fluorite CdF2 (Fm-3m) | r²SCAN, at 300 K with vibrations | volume 13.3 Å^3/atom [observed: volume 13.03 Å³/atom (diffraction)]
CaZn2 (#74) | PBEsol | a-axis lattice constant 4.509 Å | lattice parameter b 7.245 Å | unit cell dimension c 7.372 Å [observed: a = 4.591, b = 7.337, c = 7.667 Å (on the paper's own axes)]
KB6 (#221) | LDA | volume 10.3 Å^3/atom
Pb5Ge3O11 (#143) | optB86b-vdW | compression modulus 39 GPa [observed: bulk modulus 39.44 GPa (trigonal, single crystal, 298 K, Hill average of single-crystal constants, adiabatic, resonance)]
hcp Zn (#194) | RPBE | volume 16.0 Å^3/atom [observed: volume 15.21 Å³/atom (diffraction)]
AlSb, after r2SCAN+rVV10 structural relaxation | r²SCANh | theoretical energy band gap 1.90 eV [observed: band gap 1.62 eV (cubic, 298 K)]
AuGa2 (Fm-3m) | HSE06, corrected for spin-orbit coupling | ΔH_f -0.26 eV atom⁻¹
C16 CuAl2 | r²SCAN, Reuss's bound at 300 K | compression modulus 107 GPa [observed: bulk modulus 117 GPa (powder, equation of state fit)]
CrCl3 (#12) | HSEsol | theoretical energy band gap 3.92 eV [observed: optical gap 3.1 eV (monoclinic layered, optical transmission)]
A-type La2O3 | PBE | volume 16.6 Å^3/atom [observed: La2O3 (Ia-3): volume 18.62 Å³/atom (diffraction)]
malayaite (CaSnSiO5) | r2SCAN | a-axis lattice constant 6.698 Å | lattice parameter b 8.901 Å | unit cell dimension c 7.173 Å [observed: a = 6.668 Å (X-ray diffraction, on the paper's own axes)]
SeO2 (#135) | MACE-MPA-0 (a learned potential that was trained on PBE), at its own relaxed structure and not DFT's | ΔH_f -0.64 eV atom⁻¹ [observed: formation enthalpy -230 kJ/mol (298 K)]
KF (#225) | r²SCAN+D4 | TO phonon frequency at Γ 197 cm^-1 [observed: zone-centre TO phonon 190 cm⁻¹ (cubic)]
trigonal Te (#152) | r2SCAN | a-axis lattice constant 4.552 Å | unit cell dimension c 5.927 Å [observed: a = 4.457, c = 5.926 Å (α (γSe type), 298 K)]
cubic perovskite TlMnCl3 | r2SCAN | ΔH_f -1.47 eV atom⁻¹
ScCo2 (#227) | PBE | volume 13.7 Å^3/atom [observed: volume 13.63 Å³/atom (diffraction)]